DFT results

We ran r2SCAN on the Ti-W compound Ti2W (P-3m1) and found that its average volume per atom is 16.3 Å3/atom.
We ran r2SCAN+rVV10 on a neutral Ge vacancy in ordered Sn0.5Ge0.5Se (Pmc2_1) and found that its change in total cell magnetization due to one vacancy is 0.00 μ_B.
When HfMo2 (P63/mmc) is calculated with r2SCAN, the formation energy per atom is -0.17 eV/atom. In experiments on HfMo2 (Fd-3m), the formation enthalpy is -19.2 kJ/mol (powder, high-temperature direct synthesis calorimetry).
We ran r2SCANh on Sr8CrHf7N16 (strontium chromium hafnium nitride) (C2/m) and found that its ρ_calc is 8.25 g/cm3 and its E_compound − E_competing phases is 94 meV atom⁻¹.
When ScTaGe (scandium tantalum germanide) (I4/mmm) is calculated with r2SCAN+rVV10, the ρ_calc is 8.82 g/cm3, the E_compound − E_competing phases is 23 meV atom⁻¹, the cohesive energy per atom is 6.20 eV/atom and the total DOS at the Fermi energy is 0.67 per eV per atom.
We ran r2SCAN+rVV10 on a neutral Al vacancy in Ga2AlN3 (gallium aluminum nitride) (Imm2) (Al-rich) and found that its formation energy E_f is 9.53 eV.
We ran HSE06 on BaPdP2O7 (Pnma) and found that its theoretical direct band gap is 2.73 eV and its theoretical band gap including spin-orbit coupling is 2.74 eV.
When the (0001) face of Ni-Cu compound Ni5Cu7 (P-3m1) is calculated with r2SCAN, the surface energy σ is 1.56 J m⁻².
When PbMgI4 (P2/m) is calculated with HSE06+D3, the formation energy per atom is -0.92 eV/atom.
We ran HSE06 on Zr3Te2S4 (P3m1) and found that its formation energy per atom is -1.51 eV/atom.
When Sc5Ti3N8 (scandium titanium nitride) (R-3m) is calculated with PBEsol, the ρ_calc is 4.83 g/cm3, the E_compound − E_competing phases is 3 meV atom⁻¹ and the total DOS at the Fermi energy is 0.26 per eV per atom.
We ran r2SCAN+rVV10 on AgInSe2 (silver indium selenide) (R-3m) (remark: with most of the surface rearranged) and found that its elongation of the Wulff shape is 1, its flatness of the Wulff construction is 1.11, its area fraction of the dominant facet family in the Wulff shape is 47 %, its weighted surface energy of the Wulff shape is 0.444 J m⁻² and its formation energy ΔE_f for a 5 nm crystallite is -0.396 eV/atom.
We ran r2SCAN+rVV10 on KInCr2O8 (potassium indium chromium oxide) (R-3) and found that its ρ_calc is 3.90 g/cm3, its E_compound − E_competing phases is -44 meV atom⁻¹ and its cohesive energy per atom is 4.76 eV/atom.
We ran G0W0 with spin-orbit coupling on Lu2ZrO5 (lutetium zirconium oxide) (C2/c) and found that its theoretical E_g is 6.44 eV.
When CaZn7Te8O32 (C2) is calculated with r2SCANh, the theoretical E_g is 2.74 eV.
When the (111) surface of Zr2Co21B6 (Fm-3m) is calculated with the study of adsorption in BEEF-vdW (on RPBE's structures), the Bayesian error estimate σ for the adsorption energy of oxygen (BEEF-vdW) is 0.21 eV.